Simulation summary

Crystal; Space group; Method; Result; experiment
PbLu2Br2; R-3m; r2SCAN+rVV10 shifted to the HSE06 gap; "RI (long-wavelength limit) 3.43; optical dielectric constant 11.7; refractive index at 589 nm 2.11; optical birefringence (λ → ∞) 0.896; birefringence (λ = 589 nm) 2.203; photon energy at which the direct absorption coefficient reaches 1 μm⁻¹ 1.07 eV"; -
Ba3Zn6Si4TeO20; C2/m, no. 12; r2SCAN shifted to the HSE06 gap; "RI (long-wavelength limit) 1.75; optical dielectric constant 3.05; refractive index at 589 nm 1.77; optical birefringence (λ → ∞) 0.026; birefringence (λ = 589 nm) 0.027; reciprocal dispersive power 54"; -
Mg3(OH)2F4; Pnnm, no. 58; r2SCAN shifted to the HSE06 gap; "RI (long-wavelength limit) 1.44; optical dielectric constant 2.07; refractive index at 589 nm 1.44; optical birefringence (λ → ∞) 0.013; birefringence (λ = 589 nm) 0.012; reciprocal dispersive power 100"; -
Sr4Zr3TiO12; P-1, no. 2; r2SCAN shifted to the HSE06 gap; "RI (long-wavelength limit) 2.03; optical dielectric constant 4.14; refractive index at 589 nm 2.08; optical birefringence (λ → ∞) 0.015; birefringence (λ = 589 nm) 0.016; reciprocal dispersive power 31"; -
ordered BCl2I; Pm, no. 6; r2SCAN+rVV10 shifted to the HSE06 gap; "RI (long-wavelength limit) 1.76; optical dielectric constant 3.11; refractive index at 589 nm 1.80; optical birefringence (λ → ∞) 0.284; birefringence (λ = 589 nm) 0.323; reciprocal dispersive power 26"; -
Ra3Co2H12; P-3m1, no. 164; r2SCAN shifted to the HSE06 gap; "RI (long-wavelength limit) 1.90; optical dielectric constant 3.63; refractive index at 589 nm 1.95; optical birefringence (λ → ∞) 0.010; birefringence (λ = 589 nm) 0.010; reciprocal dispersive power 31"; -
Sr2CaWO6; Fm-3m, no. 225; r2SCAN shifted to the HSE06 gap; "RI (long-wavelength limit) 2.00; optical dielectric constant 4.02; refractive index at 589 nm 2.06; reciprocal dispersive power 27; photon energy at which the direct absorption coefficient reaches 1 μm⁻¹ 4.70 eV; calculated absorption edge offset above E_g 0.42 eV"; -
K2BaSb2O7; I4/mmm, no. 139; r2SCAN shifted to the HSE06 gap; "RI (long-wavelength limit) 1.95; optical dielectric constant 3.80; refractive index at 589 nm 2.18; optical birefringence (λ → ∞) 0.034; birefringence (λ = 589 nm) 0.085; photon energy at which the direct absorption coefficient reaches 1 μm⁻¹ 2.09 eV"; -
Dy6CrSi2S14; P1; r2SCAN shifted to the HSE06 gap; "RI (long-wavelength limit) 2.50; optical dielectric constant 6.25; refractive index at 589 nm 2.62; optical birefringence (λ → ∞) 0.045; birefringence (λ = 589 nm) 0.127; photon energy at which the direct absorption coefficient reaches 1 μm⁻¹ 1.87 eV"; -
LiMo2O4; C2/c; r2SCAN+U shifted to the HSE06 gap; "RI (long-wavelength limit) 2.30; optical dielectric constant 5.29; refractive index at 589 nm 2.20; optical birefringence (λ → ∞) 0.140; birefringence (λ = 589 nm) 0.496; photon energy at which the direct absorption coefficient reaches 1 μm⁻¹ 1.55 eV"; -
Rb2ZnGe2O6; C2221, no. 20; r2SCAN shifted to the HSE06 gap; "RI (long-wavelength limit) 1.67; optical dielectric constant 2.79; refractive index at 589 nm 1.69; optical birefringence (λ → ∞) 0.023; birefringence (λ = 589 nm) 0.024; reciprocal dispersive power 46"; -
Na3Cu2O4; P21/c; r2SCAN shifted to the HSE06 gap; "RI (long-wavelength limit) 1.99; optical dielectric constant 3.98; refractive index at 589 nm 2.43; optical birefringence (λ → ∞) 0.616; birefringence (λ = 589 nm) 1.302; photon energy at which the direct absorption coefficient reaches 1 μm⁻¹ 1.99 eV"; -
Mn2CrO5; P2/c, no. 13; r2SCAN+U shifted to the HSE06 gap; "RI (long-wavelength limit) 2.68; optical dielectric constant 7.16; refractive index at 589 nm 3.32; optical birefringence (λ → ∞) 0.160; birefringence (λ = 589 nm) 0.426; photon energy at which the direct absorption coefficient reaches 1 μm⁻¹ 1.87 eV"; -
cubic perovskite MgCoH3; -; r2SCAN shifted to the HSE06 gap; "RI (long-wavelength limit) 2.76; optical dielectric constant 7.61; refractive index at 589 nm 2.99; reciprocal dispersive power 9.5; photon energy at which the direct absorption coefficient reaches 1 μm⁻¹ 3.59 eV; calculated absorption edge offset above E_g 0.15 eV"; -
CaTiN2; Pmmn, no. 59; r2SCAN shifted to the HSE06 gap; "RI (long-wavelength limit) 2.63; optical dielectric constant 6.90; refractive index at 589 nm 2.91; optical birefringence (λ → ∞) 0.116; birefringence (λ = 589 nm) 0.131; photon energy at which the direct absorption coefficient reaches 1 μm⁻¹ 1.88 eV"; -
La2Hf2O7; P21; r2SCAN shifted to the HSE06 gap; "RI (long-wavelength limit) 2.02; optical dielectric constant 4.08; refractive index at 589 nm 2.05; optical birefringence (λ → ∞) 0.043; birefringence (λ = 589 nm) 0.045; reciprocal dispersive power 43"; -
ZrTiIr2Sb2; Pm, no. 6; r2SCAN shifted to the HSE06 gap; "RI (long-wavelength limit) 3.73; optical dielectric constant 14.0; refractive index at 589 nm 4.38; optical birefringence (λ → ∞) 0.008; birefringence (λ = 589 nm) 0.025; photon energy at which the direct absorption coefficient reaches 1 μm⁻¹ 2.41 eV"; -
PbMo2O5(SeO3)2; P-1, no. 2; r2SCAN+rVV10 shifted to the HSE06 gap; "RI (long-wavelength limit) 2.15; optical dielectric constant 4.64; refractive index at 589 nm 2.24; optical birefringence (λ → ∞) 0.202; birefringence (λ = 589 nm) 0.231; reciprocal dispersive power 18"; -
Li2Mn2OF6; P-1, no. 2; r2SCAN+U shifted to the HSE06 gap; "RI (long-wavelength limit) 1.63; optical dielectric constant 2.66; refractive index at 589 nm 1.66; optical birefringence (λ → ∞) 0.135; birefringence (λ = 589 nm) 0.153; reciprocal dispersive power 27"; -
DySbI6; C2, no. 5; r2SCAN+rVV10 shifted to the HSE06 gap; "RI (long-wavelength limit) 2.41; optical dielectric constant 5.81; refractive index at 589 nm 2.64; optical birefringence (λ → ∞) 0.065; birefringence (λ = 589 nm) 0.105; reciprocal dispersive power 7.0"; -
K3NdV2O8; P21/m, no. 11; r2SCAN shifted to the HSE06 gap; "RI (long-wavelength limit) 1.85; optical dielectric constant 3.43; refractive index at 589 nm 1.89; optical birefringence (λ → ∞) 0.019; birefringence (λ = 589 nm) 0.020; reciprocal dispersive power 31"; -
K2TlUCl8; P2/m, no. 10; r2SCAN+U shifted to the HSE06 gap; "RI (long-wavelength limit) 1.76; optical dielectric constant 3.08; refractive index at 589 nm 1.78; optical birefringence (λ → ∞) 0.106; birefringence (λ = 589 nm) 0.030; photon energy at which the direct absorption coefficient reaches 1 μm⁻¹ 1.38 eV"; -
NaAgSnCl4; Imma, no. 74; r2SCAN+rVV10 shifted to the HSE06 gap; "RI (long-wavelength limit) 1.94; optical dielectric constant 3.75; refractive index at 589 nm 2.01; optical birefringence (λ → ∞) 0.032; birefringence (λ = 589 nm) 0.030; reciprocal dispersive power 18"; -
bridgmanite (MgSiO3); -; r2SCAN shifted to the HSE06 gap; "RI (long-wavelength limit) 1.74; optical dielectric constant 3.03; refractive index at 589 nm 1.75; optical birefringence (λ → ∞) 0.004; birefringence (λ = 589 nm) 0.004; reciprocal dispersive power 96"; "refractive index = 1.738 (orthorhombic perovskite, single crystal, at 589 nm, greatest principal value); MgSiO3 (Pbca): electronic permittivity = 2.69 (along b, 60 K, polarised infrared reflectance); MgSiO3 (enstatite, Pbca): size of the birefringence = 0.009 (single crystal, at 589 nm, natural gem mineral)"